Calculations on Sn2BiSbS5 [R3m] with rVV10 yield a formation energy of -0.5 eV/atom.
With r²SCAN, we obtain for Al7NAs6 [R3] a formation energy of -0.7 eV/atom.
With r2SCAN+SOC, we obtain for Ta2CSi [Pmn21] a formation energy of -0.4 eV/atom.
With r2SCAN+rVV10, we obtain for CsRbTl2Hg2S4 [P2] (remark: doubtful: it relaxed to a cell whose proportions differ from the given one's by over 8%) a formation energy of -0.7 eV/atom.
Calculations on CuAgLi [P3m1] with PBEsol yield a formation energy of 0.0 eV/atom.
With TM, we obtain for CsKGeCl6 [F-43m] a formation energy of -1.6 eV/atom.
With PET-OMAD-S (machine-learned potential), we obtain for Ca3PBr3 [Pm-3m] a formation energy of -1.9 eV/atom.
Calculations on In4GaAs5 [Cm] with r²SCAN yield a formation energy of -0.4 eV/atom.
Calculations on GaInNb4Hf4 [Cmmm] with PET-OMat-S (machine-learned potential) yield a formation energy of -0.2 eV/atom.
Calculations on In5AlAs6 [P-31m] with HSE06 yield a formation energy of -0.1 eV/atom.
Calculations on NaLi2N9 [C2/m] with vdW-DF2 yield a formation energy of -0.2 eV/atom.
Calculations on ZnZr2 [I4/mmm] with RPA@r2SCAN (remark: doubtful: it includes the strain energy of another functional's geometry) yield a formation energy of -0.2 eV/atom.
With HSE06, we obtain for Cu3Ti2 [C2/m] a formation energy of 0.0 eV/atom. As measured, Cu3Ti2 (P4/nmm) has a formation enthalpy of -46.8 kJ/mol (calorimetry).
Calculations on ZrSc7Sn4 [I-42m] with HSE06 yield a formation energy of -0.7 eV/atom.
Calculations on W2Ta3 [R-3m] with PET-OMat-S (machine-learned potential) yield a formation energy of -0.1 eV/atom.
Calculations on Zn2PdMo [P4/mmm] with PBEsol yield a formation energy of -0.2 eV/atom.